| formula | symmetry | case | method | remark | result | expt. |
|---|---|---|---|---|---|---|
| VTaO4 | I41md, no. 109 | - | TASK | - | largest local magnetic moment (spin contribution) 1.982 μ_B | - |
| Sc2TiVO6 | R3, no. 146 | - | PBEsol+SOC | not the ground state | largest local magnetic moment (spin contribution) 2.187 μ_B; magnitude of the largest atomic orbital magnetic moment 0.035 μ_B | - |
| double perovskite Ca2CrSbO6 | - | - | HSE12s | - | largest local magnetic moment (spin contribution) 2.640 μ_B | ordered moment = 2.6 μB (for Cr, low-temperature neutron powder diffraction) |
| In2MnZr2Se6 | C2/m, no. 12 | (110) surface plane, film thickness 10.9 Å | DFT-HSE06 | - | largest local magnetic moment (spin contribution) 4.510 μ_B | - |
| MgLa2MoO6 | R-3, no. 148 | neutral O monovacancy, 30-atom simulation cell | DFT-r2SCAN | doubtful | largest local magnetic moment (spin contribution) 1.798 μ_B | - |
| CdRhF6 | R-3 | - | r²SCAN+D3(BJ) | - | largest local magnetic moment (spin contribution) 0.644 μ_B | - |
| PtNiO2 | - | (11-20) film, ~7 Å thick, indexed on the ordered crystal's axes, outermost Ni replaced by Cr | DFT-PBEsol | doubtful: the result may have an error that comes from the set-up or the analysis | largest local magnetic moment (spin contribution) 2.233 μ_B | - |
| 1T-vanadium(IV) selenide | - | - | HSEsol | - | largest local magnetic moment (spin contribution) 1.312 μ_B | - |
| NbRhCoGa | F-43m, no. 216 | - | DFT-HSE06 | - | largest local magnetic moment (spin contribution) 1.841 μ_B | - |
| cobalt(II) fluorosulfate (CoS2O6F2) | P-3, no. 147 | sheet, thickness of 2 layers | LDA+U | - | largest local magnetic moment (spin contribution) 2.655 μ_B | - |
| Sr2CuSi2O7 | P-421m, no. 113 | - | DFT-r2SCAN | - | largest local magnetic moment (spin contribution) 0.708 μ_B | - |
| post-perovskite NaZnF3 | Cmcm | neutral H interstitial, 30-atom cell | LMBJ | - | largest local magnetic moment (spin contribution) 0.382 μ_B | - |
| NiWO4 | P21/c | - | vdW-DF-cx | - | largest local magnetic moment (spin contribution) 1.504 μ_B | NiWO4 (P2/c): ordered moment = 2.25 μB (single crystal, for Ni, single-crystal neutron diffraction) |
| Y5Ru2O12 | C2/m, no. 12 | - | mBEEF | - | largest local magnetic moment (spin contribution) 1.781 μ_B | - |
| Rb2Ni3S4 | Fmmm, no. 69 | (110) surface plane, film thickness 7.5 Å | r²SCAN+rVV10 | - | largest local magnetic moment (spin contribution) 0.680 μ_B | - |
| Ag2CuAlSe4 | I-4, no. 82 | Co-on-Cu substitution, 1 out of 4 | HISS | - | largest local magnetic moment (spin contribution) 2.363 μ_B | - |
| CrRuFeGe | R3m, no. 160 | - | vdW-DF-C09 | - | largest local magnetic moment (spin contribution) 2.139 μ_B | - |
| TaMoCo5Al | Amm2, no. 38 | neutral Co-on-Mo antisite, 32-atom simulation cell | DFT-HSE06 | - | largest local magnetic moment (spin contribution) 2.212 μ_B | - |
| Na3Sr3La3OF17 | P1, no. 1 | - | PBEsol+D3(BJ) | - | largest local magnetic moment (spin contribution) 0.709 μ_B | - |
| Ba2RuInO6 | Fm-3m | - | vdW-DF2 | not the ground state | largest local magnetic moment (spin contribution) 1.915 μ_B | - |
| SrCuMnSe3 | P21/m, no. 11 | (010) surface plane, film thickness 7.8 Å | HISS | - | largest local magnetic moment (spin contribution) 4.197 μ_B | - |
| Eu2PBr | R-3m | - | DFT-HSE06 | - | largest local magnetic moment (spin contribution) 6.909 μ_B | - |
| ScAlO3 perovskite | Pnma | Br substituting for O (site 1 of 2), 1 in 24 | DFT-PBEsol | doubtful: the cell, or its vacuum, may be too small for this result | largest local magnetic moment (spin contribution) 0.280 μ_B | - |
| VGe2O6 | C2/c | (001) surface, 7.8 Å film | DFT-HSE06 | - | largest local magnetic moment (spin contribution) 1.635 μ_B | - |
| CrGa2AlO6 | R3, no. 146 | - | MS0 | - | largest local magnetic moment (spin contribution) 2.829 μ_B | - |
| MnPtSe4 | C2/m | - | DFT-r2SCAN | not the ground state | largest local magnetic moment (spin contribution) 3.458 μ_B | - |
| MnFeSi | P3m1, no. 156 | - | r²SCAN+rVV10 | not the ground state; doubtful | largest local magnetic moment (spin contribution) 2.664 μ_B | - |
| Mo5WFe2S8 | P1, no. 1 | - | DFT-HSE06 | doubtful: the cells may be in different spin or electronic states, so their differences needn't come from the stated change | largest local magnetic moment (spin contribution) 3.575 μ_B | - |
| CoAu2In2 | P3m1, no. 156 | Ga-on-Au substitution (11-fold site), 1 out of 12 | DFT-r2SCAN | - | largest local magnetic moment (spin contribution) 1.731 μ_B | - |
| BaHfAs2O8 | C2/m | N substituting for O (site 2 of 3), 1 in 24 | DFT-PBEsol | doubtful: two programs disagree under PBEsol | largest local magnetic moment (spin contribution) 0.566 μ_B | - |
| TbAgTe2 | P-421m, no. 113 | (001) surface plane, film thickness 9.4 Å | DFT-PBEsol | not the ground state | largest local magnetic moment (spin contribution) 5.847 μ_B | - |
| Gd2TaNbO8 | P2, no. 3 | - | BEEF-vdW | - | largest local magnetic moment (spin contribution) 6.760 μ_B | - |